Computed values

W3MoGeSi7 (space group Cm)
functional: SevenNet-l3i5 (machine-learned potential)
remark: without LO-TO splitting
ω_max(Γ): 471 cm-1

Ge2Si (space group Fm-3m), on the lattice of Ni2Si
functional: GGA-PBE
remark: without LO-TO splitting
ω_max(Γ): 467 cm-1

GaAl2Sb3 (space group I-4m2), ε = +1% along [001], all other strain components zero
functional: GGA-PBE
remark: without LO-TO splitting
ω_max(Γ): 324 cm-1

CrMo7N8 (space group P3m1)
functional: PET-OMat-S (machine-learned potential)
remark: without LO-TO splitting
ω_max(Γ): 627 cm-1

Cu2GaAlO4 (space group P-3m1), +3% biaxial strain in the (0001) plane, other dimensions held
functional: MACE-MPA-0 (machine-learned potential)
remark: without LO-TO splitting
ω_max(Γ): 687 cm-1

CuAu-ordered InGaSb2, +0.5% (001) biaxial strain
functional: CHGNet 0.3.0 (machine-learned potential)
remark: without LO-TO splitting
ω_max(Γ): 129 cm-1

RuIr (space group Pm-3m)
functional: GGA-PBE
remark: without LO-TO splitting
ω_max(Γ): 151 cm-1

HfZrN2 (space group P4/nmm)
functional: MACE-MPA-0 (machine-learned potential)
remark: without LO-TO splitting
ω_max(Γ): 453 cm-1

TaCrN2 (space group P3m1)
functional: MACE-MPA-0 (machine-learned potential)
remark: without LO-TO splitting
ω_max(Γ): 561 cm-1

CuAu3 (space group Pm-3m)
functional: GGA-PBEsol
remark: without LO-TO splitting
ω_max(Γ): 167 cm-1

ScGaO3 (space group R32)
functional: SevenNet-l3i5 (machine-learned potential)
remark: without LO-TO splitting
ω_max(Γ): 630 cm-1

MgBr2, 2D sheet
functional: PET-OMat-S+D3(BJ) (machine-learned potential)
remark: without LO-TO splitting
ω_max(Γ): 332 cm-1

InSn (space group P63/mmc), -1% (11-20) biaxial strain
functional: GGA-PBEsol
remark: without LO-TO splitting
ω_max(Γ): 129 cm-1

AlB5Sb6 (space group P-62m)
functional: rVV10
remark: without LO-TO splitting
ω_max(Γ): 731 cm-1

VMoNbO6 (space group Cm)
functional: PET-OMat-S (machine-learned potential)
remark: without LO-TO splitting
ω_max(Γ): 705 cm-1

Ge5C3 (space group P-43m), uniaxially strained by -2% along [001]
functional: GGA-PBE
remark: without LO-TO splitting
ω_max(Γ): 600 cm-1

wurtzite MgO (space group P63mc)
functional: GGA-PBEsol
remark: without LO-TO splitting
ω_max(Γ): 521 cm-1
experiment: MgO (rocksalt, Fm-3m): highest zone-centre phonon = 401 cm⁻¹ (powder, IR absorption)

InBNSb (space group P3m1), +1.2% (0001) biaxial strain
functional: r²SCAN
remark: without LO-TO splitting
ω_max(Γ): 838 cm-1

K6NCl3 (space group Fm-3m)
functional: PET-MAD-S 1.6 (machine-learned potential)
remark: without LO-TO splitting
ω_max(Γ): 346 cm-1

BeGa2O4 (space group P21/m), +2.4% biaxial strain in the (001) plane
functional: GFN1-xTB (tight binding)
remark: without LO-TO splitting
ω_max(Γ): 665 cm-1

hcp Zn
functional: GGA-PBE
remark: without LO-TO splitting
ω_max(Γ): 131 cm-1
experiment: highest zone-centre phonon = 4.57 THz (hcp, 80 K, Γ3+ mode)

NiAs-type NiBi (space group P63/mmc), +2% uniaxial strain along [0001]
functional: LDA
remark: without LO-TO splitting
ω_max(Γ): 209 cm-1

RbYOTe (space group Pmm2), -2.25% biaxial strain in the (001) plane, other dimensions held
functional: GGA-PBEsol
remark: without LO-TO splitting
ω_max(Γ): 423 cm-1

Al2AsBi (space group P3m1)
functional: LDA
remark: without LO-TO splitting
ω_max(Γ): 351 cm-1

In2NAs (space group P3m1)
functional: GGA-PBEsol
remark: without LO-TO splitting
ω_max(Γ): 474 cm-1

CsCl-type RuAl
functional: PET-OMat-S (machine-learned potential)
remark: without LO-TO splitting
ω_max(Γ): 305 cm-1

K2TiF6 (space group P-3m1)
functional: MACE-MPA-0 (machine-learned potential)
remark: without LO-TO splitting
ω_max(Γ): 575 cm-1
experiment: highest zone-centre phonon = 614 cm⁻¹ (trigonal, powder, Raman and INS)

ZrN (space group F-43m)
functional: PW91
remark: without LO-TO splitting
ω_max(Γ): 464 cm-1

MgCd2Zn3O6 (space group P3m1)
functional: PET-OMat-S (machine-learned potential)
remark: without LO-TO splitting
ω_max(Γ): 576 cm-1

Hg4Se3Te (space group Cm)
functional: Stillinger-Weber (force field)
remark: without LO-TO splitting
ω_max(Γ): 211 cm-1

WMoS4, 2D sheet
functional: r²SCAN
remark: without LO-TO splitting
ω_max(Γ): 456 cm-1

Ca3ZnS4 (space group Pm-3m)
functional: SevenNet-0 (machine-learned potential)
remark: without LO-TO splitting
ω_max(Γ): 265 cm-1